With PET-OMAD-S (machine-learned potential), we obtain for theta-Al₂O₃ a mean atomic volume of 9.4 A^3/atom. When it is measured, the volume is 9.37 Å³/atom (diffraction).
With DFT (PBEsol), we obtain for GaO₃Sc (space group No. 12) an incompressibility of 153 GPa.
Calculations on a Ge atom occupying an Al lattice site (11-fold site) in Al₃Pt₂ (space group No. 164) (1 in 18) with PW91 (remark: doubtful: it includes the strain energy of another functional's geometry) yield a substitutional energy of 1.36 eV.
With DFT (PBEsol), we obtain for GeMoSi₃W (space group No. 99) a ΔHf of -0.41 eV atom⁻¹.
Calculations on neutral antisite Sb on the S sublattice in S₃SbTl₃ (space group No. 160) (28-atom cell) with DFT (r2SCAN) (remark: doubtful) yield a total magnetic moment per cell of 0.333 μ_B and a maximum site-projected spin moment of 0.076 μ_B.
Calculations on Ge₂Si₃Sn(112̄0) (space group No. 156) (6.0 Å film, hydrogen-capped) with SevenNet-l3i5 (machine-learned potential) yield an excess energy per unit surface area vs. the bulk and free H₂ molecules of 0.329 J/m².
Calculations on BiCdClO₂ (space group No. 11) with PBE+D3(BJ) yield a ΔHf of -1.26 eV atom⁻¹.
With DFT (PBEsol), we obtain for GaSb a ΔHf of -0.12 eV atom⁻¹. In the lab, it shows a formation enthalpy of -41.8 kJ/mol (298 K).
With DFT (r2SCAN), we obtain for a neutral N vacancy (site 1 of 5) in CHf₅N₅Ta (space group No. 156) (36-atom cell) an average outward breathing displacement of the defect's nearest neighbours of -0.070 Å and a maximum atomic displacement in the host lattice of 0.141 Å.
Calculations on the (100) surface of HfZrO4 (space group I-4m2) (4.0 Å film) with MACE-MPA-0 (machine-learned potential) yield a specific surface energy of 0.79 J/m².
With DFT (PBE), we obtain for a film with its surfaces parallel to the (010) planes of Ga₃Sn (about 8 Å thick (on the ordered crystal's own axes), with Zn for the outermost Sn) a near-Fermi-level density of states (DOS, window half-width ≈ 0.2 eV) of 0.423 states/eV per atom.
Calculations on NaCl-type STh(110) (4.0 Å film) with DFT (r2SCAN) yield a calculated VBM–CBM gap of 0.00 eV. When bulk STh (Fm-3m) is measured, the band gap is 0 eV (a metal, no gap).